PtAlF6 [C2/m] by r2SCAN+rVV10 => wavenumber of the lowest-lying optical phonon at the Brillouin zone centre (negative if imaginary) 88.67 cm^-1
AuAg4In3 [P-6m2] by PBEsol (remark: without LO-TO splitting) => ω_max(Γ) 171 cm^-1
KSnH [Ama2] by LDA => polycrystalline transverse sound velocity 1.724 km s⁻¹, Debye temperature derived from elastic moduli 195.3 K
Sr2Pt2Si5Ge [Amm2] by HSE06 => calculated energy band gap 0.00 eV
L12 VIr3 by PBEsol => electronic density of states near the Fermi level (within about 0.2 eV) 0.563 states/eV per atom, average Fermi velocity 4.709 10⁵ m/s
SrCaGaSbO6 [I-4] by PBEsol => formation energy -2.30 eV atom⁻¹
Ga2S2Se [Cc], biaxially strained by -2% in the (001) plane by Hartree-Fock => E(ε) − E(0) 4.220 meV atom⁻¹, average of the two in-plane principal stresses (tension taken as positive) -1.382 GPa
CaNiZn4 [P-6m2], lattice parameters set to CaNiCu4 values by LDA => calculated energy band gap 0.00 eV
In2BiS [R-3m] by OFR2 (remark: doubtful: it relaxed to a cell whose proportions differ from the given one's by over 8%) => electronic density of states near the Fermi level (within about 0.2 eV) 0.462 states/eV per atom, average Fermi velocity 7.736 10⁵ m/s
AuGaTe2 [P1] by M08-SO => calculated energy band gap 2.56 eV
Mn [Fm-3m] by r²SCAN => mean atomic volume 10.5 Å^3/atom [observed: Mn (I-43m): volume = 12.21 Å³/atom (298 K, diffraction)]
MnAl [Pm-3m], +2% biaxial strain in (111), no Poisson relaxation by PBEsol (remark: without LO-TO splitting) => ω_max(Γ) 342 cm^-1
Cs2TlCl3 [Immm], biaxially strained by -1.5% in the (001) plane by PET-OMAD-S+D3(BJ) (machine-learned potential) => E(ε) − E(0) 1.454 meV atom⁻¹, average of the two in-plane principal stresses (tension taken as positive) -0.457 GPa
Cs5AgBr4 [I4/mmm] by r2SCAN-L => orientationally averaged effective hole mass (harmonic average) 0.753 m_e
K5AuO2S [P4/mmm] by MACE-MPA-0+D3(BJ) (machine-learned potential) (remark: without LO-TO splitting) => ω_max(Γ) 598 cm^-1
Na3VS3Se [R3m] by r²SCAN => wavenumber of the lowest-lying optical phonon at the Brillouin zone centre (negative if imaginary) 39.59 cm^-1